DFT results

formula & symmetry & measured & theory & result \\
\hline
cubic Ac2AuAl & Fm-3m & - & r2SCAN meta-GGA & density 9.08 g cm⁻³; ΔE vs. competing phases 129 meV per atom; atomisation energy per atom 4.02 eV/atom; density of states at the Fermi energy 0.52 per eV per atom \\
MgZnTe2 & I-42d & - & DD-r2SCANH with spin-orbit coupling & computed band gap Eg 3.1 eV \\
cubic HoPt4Sb & F-43m & - & r2SCAN meta-GGA & volume 18 Å³/atom \\
cubic PdPb & Pm-3m & - & r2SCAN meta-GGA & magnetization M 0.0 μB/atom \\
hexagonal Mn7V4O16(OH)3 & P63mc & - & r2SCAN+U+rVV10 & density 3.86 g cm⁻³; ΔE vs. competing phases 9 meV per atom; density of states at the Fermi energy 0.17 per eV per atom \\
trigonal C28P10SCl6 & P3 & - & r2SCAN+rVV10 & heat of formation -0.1 eV/atom \\
monoclinic Rb3CrO4 & P21/m & - & DFT (PBE) & heat of formation -1.8 eV/atom \\
spherocobaltite (CoCO3) & - & formation enthalpy -713 kJ/mol (298 K) & r2SCAN+U & heat of formation -1.5 eV/atom \\
rhombohedral LiZr2(PO4)3 & R-3c & LiZr2(PO4)3 (phase not stated): density 3.14 g/cm³ (single crystal, directly measured density) & r2SCAN meta-GGA & density 3.18 g cm⁻³; ΔE vs. competing phases 18 meV per atom; atomisation energy per atom 6.11 eV/atom \\
rhombohedral LiAg2IrF6 & R-3 & - & r2SCAN meta-GGA & magnetization M 0.0 μB/atom \\
tetragonal Li2AuO2 & I4/mmm & - & r2SCAN meta-GGA & max. atomic moment 0.21 μ_B; spontaneous magnetization 0.00 T; Fermi-level spin polarization magnitude 0.0 %; energy advantage of parallel spin alignment over the best alternative arrangement -1 meV per magnetic atom \\
DyTaO4 & P2/c & - & r2SCAN meta-GGA & average electron effective mass 1.87 m_e \\
cubic La3Au3As4 & I-43d & - & r2SCAN+rVV10 & density 9.27 g cm⁻³; ΔE vs. competing phases 53 meV per atom; atomisation energy per atom 4.70 eV/atom \\
cubic RbBF4 & F-43m & - & HSE06 hybrid DFT & computed minimum direct band gap 9.34 eV \\
SrMg2Br6 & R-3 & - & an optimally tuned hybrid with spin-orbit coupling & computed band gap Eg 7.1 eV \\
BaY2H6 & I4/mmm & - & r2SCAN meta-GGA & magnetization M 0.0 μB/atom \\
trigonal KInBr3 & P-3 & - & r2SCAN meta-GGA & bulk modulus B0 14 GPa \\
monoclinic MgBe2Nb2S6 & Pm & - & a learned potential, on a structure that the potential relaxed and DFT didn't & MLIP-relaxed volume (no DFT relaxation) 16.49 Å³/atom; MLIP formation energy (MLIP-relaxed structure, no DFT relaxation) -1.362 eV/atom; MLP-predicted formation energy with respect to competing phases for a structure relaxed by the MLP only, without DFT 41 meV per atom \\
tetragonal YbCuTeF & P4/nmm & - & r2SCAN meta-GGA & magnetization M 0.0 μB/atom \\
triclinic C4H6S4 & P-1 & - & r2SCAN+D4 & magnetization M 0.0 μB/atom \\
defect pyrochlore CsFe2F6 & Fd-3m & - & DFT (PBE) & max. atomic moment 3.66 μ_B; spontaneous magnetization 0.00 T; Fermi-level spin polarization magnitude 0.0 %; energy advantage of parallel spin alignment over the best alternative arrangement -72 meV per magnetic atom \\
orthorhombic CrVTeBr3 & Ima2 & - & r2SCAN+U+rVV10 & heat of formation -0.8 eV/atom \\
WSe2 & P31m & - & DFT (PBE) & magnetization M 0.0 μB/atom \\
tetragonal PdCu2 & I4/mmm & - & r2SCAN meta-GGA & density 10.24 g cm⁻³; ΔE vs. competing phases 14 meV per atom; atomisation energy per atom 4.06 eV/atom; density of states at the Fermi energy 0.26 per eV per atom \\
orthorhombic BaWO4 & Cmcm & - & r2SCAN meta-GGA & volume 19 Å³/atom \\
cubic TiOsZnSn & F-43m & - & r2SCAN meta-GGA & volume 16 Å³/atom \\
triclinic Ba2P2PoS5 & P-1 & - & r2SCAN+rVV10 & magnetization M 0.0 μB/atom \\
orthorhombic Mn4O3F5 & Imm2 & - & r2SCAN meta-GGA & heat of formation -2.5 eV/atom \\
orthorhombic CaPtP & Pmc21 & - & r2SCAN meta-GGA & computed band gap Eg 0.0 eV \\
tetragonal MnSO4 & I41/a & MnSO4 (Cmcm): volume 12.09 Å³/atom (diffraction) & r2SCAN+U & volume 11 Å³/atom \\
monoclinic Cs2CaP2O7 & Cm & - & r2SCAN meta-GGA & volume 17 Å³/atom \\
tetragonal RbFeZnAs2 & P42/mmc & - & r2SCAN+rVV10 & volume 23 Å³/atom \\